crystal  space group  case  experiment  method  remark  result
Mg2GeO4  Fd-3m  -  volume = 10.01 Å³/atom (diffraction)  MACE-MPA-0 (machine-learned potential)  -  volume 10.5 Å³ per atom
Fe5Co4Pd intermetallic  P4/m  -  -  GGA-PBEsol  -  lowest optical phonon at the zone centre (negative if imaginary) 99.15 cm⁻¹
YCoSi  P4/nmm  (100) surface, 5.9 Å film  -  GGA-PBEsol  -  work function 3.46 eV
MgBeGe2P3Sb  P1  -  -  GGA-PBEsol  doubtful  mean electron mass 0.22 electron masses
HfNb5B4  P4/m  -  -  r2SCAN meta-GGA  -  volume 12.9 Å³ per atom
SrMgAl3Si (strontium magnesium aluminum silicide)  P3m1  -  -  WC  doubtful: it includes the strain energy of another functional's geometry  energy of formation -0.19 eV per atom
BaBi2O6 (barium bismuth oxide)  P-31m  -  band gap = 2.6 eV (powder, 295 K, diffuse reflectance)  vdW-DF3-opt1  -  theoretical band gap 1.42 eV
BiCsSTe  R3m  -  -  GGA-PBEsol  -  theoretical widest gap near the Fermi level 1.294 eV; theoretical gap between filled and empty levels 1.294 eV
VCo intermetallic  Pm-3m  -  -  GGA-PBEsol  -  volume 11.7 Å³ per atom
BaSr2Zn intermetallic  P4mm  (110) surface plane, 8.5 Å film  -  GGA-PBEsol  -  surface energy 0.46 J/m²
Zr3B4  Immm  (010) surface, 8.8 Å film  -  SOGGA  doubtful: it includes the strain energy of another functional's geometry  surface energy 3.39 J/m²
CdS (cadmium sulfide)  R3m  (11-20) surface plane, 8.2 Å film  CdS (P63mc): ionisation energy = 7.26 eV (photoemission)  N12-SX  -  ionization potential 6.56 eV
Ca3Ni4Sn4 intermetallic  I-43m  neutral Ca-on-Sn antisite defect, 33-atom cell, from the pure elements  -  PET-OMat-S (machine-learned potential)  -  defect formation energy 1.28 eV
BaIrAlO6 (barium iridium aluminum oxide)  P312  (11-20) surface plane, 5.1 Å film  -  HSEsol  -  theoretical smallest direct gap 2.154 eV
(100)-oriented ordered Sn0.5Ge0.5O2 surface  Pmmm  7.6 Å film  -  TPSS  -  theoretical band gap 0.64 eV
Li2O (lithium oxide)  Pnma  Fe incorporated on the Li sublattice (3-fold site), 1 in 16  -  LDA+U  -  net spin moment of the cell 3 μB; largest spin moment on one atom 2.725 μB